Simulation summary

| formula | space group | system | theory | result | expt. |
|---|---|---|---|---|---|
| HfN | P-6m2 | - | DFT-r2SCAN | shear modulus 158 GPa; Young's modulus 392 GPa | HfN (rock salt, Fm-3m): shear modulus 174 GPa, Young's modulus 411 GPa |
| Rb₂TeSe₄ | C2/m, No. 12 | - | G0W0 with spin-orbit coupling | calculated band gap 1.94 eV | - |
| zinc-blende GeSi | F-43m, No. 216 | - | strained cells' stresses (r2SCAN) | longitudinal modulus, as AMSET was given it 170 GPa | - |
| NaSrZrSbO₆ | F-43m, No. 216 | - | r2SCAN+rVV10 | shear modulus 104 GPa; Young's modulus 262 GPa | - |
| Mg₃HgTe₄ | P-43m, No. 215 | - | Boltzmann equation in the hybrid HSE06 | ratio of the best direction's lattice thermal conductivity to the worst's at 300 K by the Boltzmann equation in HSE06 1.00; lattice thermal conductivity in its worst direction at 300 K by the Boltzmann equation in HSE06 3.01 W/(m K); mean width of the phonons, as a share of their frequency, in HSE06 at 300 K 1.6 %; mean lattice thermal conductivity at 300 K by the Boltzmann equation in HSE06 3.01 W/(m K) | - |
| SnSiO₃ | R-3, No. 148 | (0001) surface | r2SCAN+rVV10 | surface energy 0.14 J/m2 | - |
| ZnBeTe₂ | I-42d, No. 122 | temperature: 300 | r2SCAN+rVV10 | lattice thermal conductivity along c at 300 K by the Boltzmann equation in r2SCAN 15.87 W/(m K); rise in the lattice thermal conductivity in r2SCAN with dispersion forces at 300 K with one isotope of each element 5.9 % | - |
| CdSiN₂ | I-42d, No. 122 | - | DFT-r2SCAN | electronic permittivity 5.35; lowest optical vibration at Γ 126 cm⁻¹; highest vibration at Γ, with the longitudinal shift 1004 cm⁻¹ | - |
| HfTaN | P3m1, No. 156 | (01-12) surface | DFT-r2SCAN | surface energy 2.81 J/m2 | - |
| Mn₂VO₅ | Pnma, No. 62 | - | DFT-HSE06 | formation energy -2.17 eV/atom | - |
| Cu2MnS3 | Fdd2 | - | DFT-r2SCAN | volume 18.2 Å³/atom | - |
| Y3GaS6 | Cmc21 | - | DFT-r2SCAN | lattice thermal conductivity in its best direction at 300 K by the Boltzmann equation in r2SCAN 4.03 W/(m K) | - |
| Nd₂Ru₃Pd | R-3m, No. 166 | - | DFT-r2SCAN | formation energy -0.33 eV/atom | - |
| Sr2PbO4-type dicadmium stannate | - | - | DFT-r2SCAN | static dielectric constant 13.4 | - |
| Nb₅Sn | Cmmm, No. 65 | (110) surface | DFT-r2SCAN | surface energy 2.14 J/m2 | - |
| IrSbTe | P2₁3, No. 198 | - | DFT-r2SCAN | volume 22.3 Å³/atom | - |
| Cu₂CdSiSeS₃ | Cm, No. 8 | - | DD-RSH-CAM with spin-orbit coupling | calculated band gap 2.66 eV | - |
| FeCoB₂ | P2₁/m, No. 11 | (210) surface | DFT-r2SCAN | surface energy 2.13 J/m2 | - |
| Cu4ZrTe4 | P-43m | - | DFT-r2SCAN | density 6.34 g/cm³; energy above competing phases 56 meV/atom; cohesive energy 3.74 eV/atom | - |
| La4SnSe3 | I4/mmm | - | DFT-r2SCAN | volume 30.4 Å³/atom | - |
| Cs₂PdC₂ | P-3m1, No. 164 | - | DFT-r2SCAN | volume 29.5 Å³/atom | volume 29.02 Å³/atom (diffraction) |
| Ga₂Ge₂S₅ | Pna2₁, No. 33 | temperature: 300 | DFT-PBEsol | lattice thermal conductivity along c at 300 K by the Boltzmann equation in PBEsol 1.40 W/(m K) | - |
| Mg₄CdSe₅ | P3m1, No. 156 | - | a switching path (energies and Berry phases in r2SCAN+rVV10) | ideal switching field 21.8 MV/cm | - |
| NaNdBr₄ | P-1, No. 2 | - | DFT-r2SCAN | formation energy -2.04 eV/atom | - |